Calculated properties

When NbON [C2/m, no. 12] is calculated with r2SCAN, the calculated least direct gap is 2.18 eV. In the lab, NbON (P21/c) shows a band gap of 2.1 eV (film).
When RbBiTi2O6 (rubidium bismuth titanium oxide) [R3m, no. 160] is calculated with HSE06, the calculated least direct gap is 4.15 eV.
When RbAc2CuTeSe3 [Cmcm, no. 63] is calculated with HSE06, the calculated least direct gap is 2.25 eV.
We ran r²SCAN+rVV10 on Li4UO5 [I4/m] and found that its calculated least direct gap is 2.38 eV.
We ran optB86b-vdW on CaSeO2 [P-1, no. 2] and found that its calculated least direct gap is 3.02 eV.
When Fr3BiBr6 (francium bismuth bromide) [P42/m, no. 84] is calculated with HSE06, the calculated least direct gap is 4.32 eV.
When KSnH3 (potassium tin hydride) [Cm, no. 8] is calculated with HSE06, the calculated least direct gap is 3.39 eV.
We ran HSE06 on Ca2(CN2)I2 [C2/m] and found that its calculated least direct gap is 4.95 eV.
We ran HSE06 on MgMoO4 (magnesium molybdenum oxide) [Cmcm, no. 63] and found that its calculated least direct gap is 5.47 eV. Experimentally, MgMoO4 (C2/m) has a band gap of 4.97 eV (single crystal, optical absorption edge).
When TlBS2 [R-3c, no. 167] is calculated with HSE06, the calculated least direct gap is 2.70 eV.
We ran r2SCAN on DyBiThO2 (dysprosium bismuth thorium oxide) [P4/nmm, no. 129] (remark: 4f levels left out) and found that its calculated least direct gap is 0.48 eV.
When Ga2Te11(NH2)2 [P1] is calculated with r²SCAN+rVV10, the calculated least direct gap is 1.05 eV.
We ran HSE06 on K2ZnGeS4 [P42/nnm, no. 134] and found that its calculated least direct gap is 2.81 eV.
When ScAsP4 [P21/m, no. 11] is calculated with r2SCAN, the calculated least direct gap is 0.76 eV.
We ran r²SCAN+rVV10 on Bi4O7 (bismuth oxide) [Cmcm, no. 63] (non-spin-polarized) and found that its calculated least direct gap is 1.06 eV. When Bi4O7 (P-1) is measured, the band gap is 1.89 eV (optical gap quoted from earlier work).
When SbCl3 [P63/mmc, no. 194] is calculated with HSE06, the calculated least direct gap is 3.93 eV.